Simulation summary

Q: What does PBE+D3 give for an atomically thin sheet of 4H-SnS2 (3 layers)?
A: The ionization potential is 6.7 eV.
Experimentally, SnS2 (P-3m1) has an ionisation energy of 6.54 eV.

Task: estimate the PW91 result for a neutral vacant tungsten site (Va_W) in trigonal TiWAlC (space group P-3m1) (32-atom cell, from the pure elements) (remark: doubtful: it includes the strain energy of another functional's geometry).
Answer: formation enthalpy 0.5 eV

Task: estimate the SevenNet-0 (machine-learned potential) result for scotlandite (PbSO3).
Answer: atomic volume 16 Å³ per atom
Measurements on it find a volume of 14.77 Å³/atom (diffraction).

Task: estimate the PBE result for tetragonal Ta2Si(101) surface (space group I4/mcm) (9.8 Å film).
Answer: average nearest-neighbour interatomic distance 2.585 Å, distance between the top and bottom atomic planes of the slab 8.256 Å and minimum nearest-neighbour distance 2.531 Å

Q: What does HSE06@PBE give for monoclinic Be3Zn3S4Se2 (space group Cm)?
A: The calculated E_gap is 4.0 eV.

Q: What does PBE give for WC-type NbN(11-20) surface (space group P-6m2) (13.3 Å film)?
A: The electron work function is 4.1 eV.
Measurements on NbN (phase not stated) find a work function of 3.92 eV.

Q: What does revPBE give for neutral phosphorus on the arsenic site (P_As) in tetragonal Ga2PAs (space group P-4m2) (32-atom cell, from the pure elements) (remark: doubtful: it includes the strain energy of another functional's geometry)?
A: The formation enthalpy is -0.2 eV.

Task: estimate the PBE+D3(BJ) result for an arsenic atom occupying a sulfur lattice site (As_S) (site 4 of 4) in trigonal MoSSe (space group P3m1) (8.33% As).
Answer: lattice parameter along the a axis 3.219 Å, lattice parameter c 24.64 Å, avg. dopant–NN distance (3 neighbors) 2.532 Å and change in average atomic volume -0.203 %

Q: What does PBEsol give for B4P2AsBi (space group Pmm2)?
A: The electronic density of states near the Fermi level (within about 0.4 eV) is 0.031 states/eV per atom.

Task: estimate the LDA result for the (110) surface of VCoSi (space group F-43m) (11.5 Å film) (remark: doubtful: it includes the strain energy of another functional's geometry).
Answer: surface energy per unit area 3.2 J/m2

Task: estimate the PBE result for a germanium atom occupying an aluminum lattice site (Ge_Al) in triclinic Cu2InAlO4 (space group P-1) (1 in 4).
Answer: substitution energy 4.5 eV

Task: estimate the r2SCAN result for neutral strontium on the antimony site (Sr_Sb) in hexagonal SrCuSb (space group P63/mmc) (24-atom cell, from the pure elements).
Answer: formation enthalpy 5.5 eV